DFT results

Formula & Space group & System & Functional & Result & observed \\
\hline
ilmenite-type NiMnO3 & R-3 & double counting: following, bands: r2scan, kelvin: 600, wavelength: 633 & r2SCAN+DMFT at 600 K with no U on the anions & gap of the paramagnet in DMFT's optics 1.9 eV & NiMnO3 (rhombohedral, R-3): band gap 2.2 eV (nanostructure, UV-visible absorption) \\
Fe$_{2}$CoNi & P2/m, monoclinic & - & r²SCAN & bulk modulus 191 GPa & - \\
Ba6Lu2Ti4O17 & P63/mmc & - & r2SCAN+U & theoretical band gap 3.30 eV & - \\
zircon-type terbium vanadate & - & - & r²SCAN & volume 13.4 Å³/atom & volume 13.44 Å³/atom (diffraction) \\
ZnGe$_{2}$Cl$_{6}$ & P$\bar{3}$1m, trigonal & - & r²SCAN & shear modulus 7 GPa; Young's modulus 18 GPa & - \\
IrSi$_{4}$As$_{2}$ & Cm, monoclinic & - & r²SCAN & volume 18.3 Å³/atom & - \\
CaCdS$_{2}$ & R$\bar{3}$m, rhombohedral & - & r2SCAN+rVV10 & density 4.21 g/cm³; energy above competing phases 40 meV/atom; cohesive energy 4.02 eV/atom & - \\
Zr4BeB7 & P-6m2 & - & r²SCAN & energy above competing phases 34 meV/atom; cohesive energy 6.77 eV/atom; states at Fermi level 0.18 per eV per atom & - \\
ThCu5Sn & Pnma & - & r2SCAN+rVV10 & spin polarisation of the current, negative for the minority spin 0.00 %; root-mean-square Fermi velocity 3.04 10⁵ m/s; lowest plasma frequency of any direction 1.58 eV; resistivity times mean free path 35.6 10⁻¹⁶ Ω m²; resistivity times mean free path, along the best axis 29.0 10⁻¹⁶ Ω m²; resistivity times mean free path, along the worst axis 57.7 10⁻¹⁶ Ω m² & - \\
ordered Cs$_{2}$Mg$_{0.5}$Zn$_{2.5}$Te$_{4}$ & I222, orthorhombic & - & r²SCAN & theoretical band gap 2.36 eV & - \\
manganese titanate-II & - & - & r2SCAN+U & density 4.65 g/cm³; energy above competing phases 37 meV/atom & density 4.68 g/cm³ (LiNbO3 structure (MnTiO3-II)) \\
ThCoBi & F$\bar{4}$3m, cubic & - & r²SCAN & density 11.56 g/cm³; energy above competing phases 61 meV/atom; cohesive energy 4.76 eV/atom & - \\